Calculated properties

Compound	Symmetry	Functional	Mean atomic volume [Å³ per atom]	measured
La3NiO6	P2/m	r2SCAN+U	14.9	-
CsRbK2O2	Pmn21	r²SCAN	22.7	-
UAsS	P4/nmm	r²SCAN	21.4	volume 20.18 Å³/atom (diffraction)
TiRh7	Fm-3m	GGA-PBE	14.1	-